crystal, space group, measured, functional, bulk modulus [GPa]
Y8CuP5S3, P63/mmc, -, r²SCAN, 96
cristobalite-type boron phosphate, -, "bulk modulus = 56 GPa (powder, high-pressure X-ray diffraction)", r²SCAN, 64
tetragonal CuBe7B2 (copper beryllium boride), P4mm, -, r²SCAN, 147
orthorhombic IrGe (iridium germanide), Pnma, -, r²SCAN, 185
hexagonal Tc2Os3C (technetium osmium carbide), P-6m2, -, r²SCAN, 399
Cs2Cd5Sb4, Cmcm, -, r²SCAN+rVV10, 34
rhombohedral Bi6SnPbLiNa, R3m, -, r²SCAN+rVV10, 32
CaCd2Sb2, P-3m1, -, r²SCAN+rVV10, 47
monoclinic Cs2Cd7SnSe10 (cesium cadmium tin selenide), C2/c, -, r²SCAN+rVV10, 33
monoclinic FeZnOF3, P21/m, -, r²SCAN+U, 45
orthorhombic strontium pyroniobate, Ima2, -, r²SCAN, 132
orthorhombic Pd-Cu-Zn-Al compound Pd2CuZn2Al, Pmc21, -, r²SCAN, 151
Li2Cu, Fmmm, -, r²SCAN, 32
orthorhombic VSiB, Cmcm, -, GGA-PBEsol, 238
orthorhombic CsY2Ag3Te5 (cesium yttrium silver telluride), Cmcm, -, r²SCAN, 35
monoclinic CaV3O8 (calcium vanadium oxide), P21/m, -, r²SCAN+U, 61